Task: estimate the r2SCAN result for rhombohedral ZnPt4Zr2Mg in R-3m, No. 166 (R-3m chemical order, 50% hetero-pairs).
Answer: volume 17 Å³/atom

Q: What does LAK give for orthorhombic Ga4BPAs4 in Imm2, No. 44?
A: The volume is 21 Å³/atom.

Q: What does GFN1-xTB (tight binding) give for trigonal Al2In4P5As in P3m1, No. 156 (biaxial ε∥ = +0.8%, (0001) plane)?
A: The volume is 25 Å³/atom.

Q: What does PBEsol give for trigonal SnCdPbS3 in P3m1, No. 156?
A: The volume is 23 Å³/atom.

Q: What does LDA give for CuInSn6 in R-3 (-3.6% uniaxial strain along [1-100])?
A: The volume is 25 Å³/atom.

Task: estimate the r2SCAN result for orthorhombic Cu2La2O5 in Pbam, No. 55 (biaxial ε∥ = +1.6%, (100) plane).
Answer: volume 13 Å³/atom
As measured, unstrained Cu2La2O5 (Pbam) has a volume of 12.53 Å³/atom (diffraction).

Q: What does r2SCAN give for orthorhombic In4NSb3 in I222, No. 23 (under 4 GPa)?
A: The volume is 23 Å³/atom.

Task: estimate the r2SCAN result for tetragonal MgHgCdTe3 in I4mm, No. 107 (under 1 GPa).
Answer: volume 27 Å³/atom

Task: estimate the r2SCAN+SOC result for tetragonal Ga2Au2Sr in P4/nmm, No. 129 (under 1 GPa).
Answer: volume 21 Å³/atom

Q: What does r2SCAN give for monoclinic CrVB2 in Pm, No. 6?
A: The volume is 9 Å³/atom.

Q: What does SevenNet-0 (machine-learned potential) give for trigonal MgGeZnSe3 in P3m1, No. 156?
A: The volume is 23 Å³/atom.

Q: What does PET-MAD-S 1.6 (machine-learned potential) give for monoclinic Sn3Pb2ZnTe5Se in Cm, No. 8?
A: The volume is 33 Å³/atom.